ScCu₂O₄ [I4₁/a, tetragonal] by MACE-MPA-0 (machine-learned potential) => average volume per atom 10.2 Å³ per atom
Ti₂IrRhCo₂Al₂ [P-4m2, tetragonal] by r2SCAN => average volume per atom 13.4 Å³ per atom
Ba3Nb2TiO9 [P-3m1], at 20 GPa by PBEsol => average volume per atom 12.0 Å³ per atom
C4H3BrN2 [P21/c], at 6 GPa by rVV10 => average volume per atom 9.8 Å³ per atom; vs expt.: C4H3BrN2 (P21/c) at ambient pressure: volume = 12.61 Å³/atom (193 K, diffraction)
PbTiH₄ [R-3m, rhombohedral] by HISS => average volume per atom 11.0 Å³ per atom
Hf₅TiC₂N₄ [C2/m, monoclinic], under biaxial strain of +1.5% in the (001) plane by PET-MAD-S 1.6 (machine-learned potential) => average volume per atom 11.9 Å³ per atom
IrIn₂ [Fddd, orthorhombic] by HSE06 => average volume per atom 19.9 Å³ per atom
Ru₄CuAl₃ [P4/mmm, tetragonal] by r2SCAN => average volume per atom 13.1 Å³ per atom
Sc5Ta4S [I4/mmm] by PBEsol => average volume per atom 20.3 Å³ per atom
BeHg₅Te₆ [P3m1, trigonal] by r2SCAN => average volume per atom 33.5 Å³ per atom
Ba₃Fe₃Si₂TaO₁₄ [P321, trigonal], magnetic configuration: parallel by SOGGA (remark: doubtful: the cell isn't fully relaxed) => average volume per atom 14.2 Å³ per atom
InAlPSb [P222₁, orthorhombic] by PBEsol => average volume per atom 27.0 Å³ per atom
AgSn2Sb [R-3m], -0.5% biaxial strain in the (0001) plane by r2SCAN => average volume per atom 26.2 Å³ per atom
Ba₂UMgS₆ [Fm-3m, cubic] by r2SCAN => average volume per atom 25.5 Å³ per atom
Sn₃Zn₂CdS₃Se₃ [Cm, monoclinic] by MACE-MPA-0 (machine-learned potential) => average volume per atom 28.0 Å³ per atom
CaMgPd2Si2 [P-3m1], +1% uniaxial strain along [11-20] by PBEsol => average volume per atom 17.9 Å³ per atom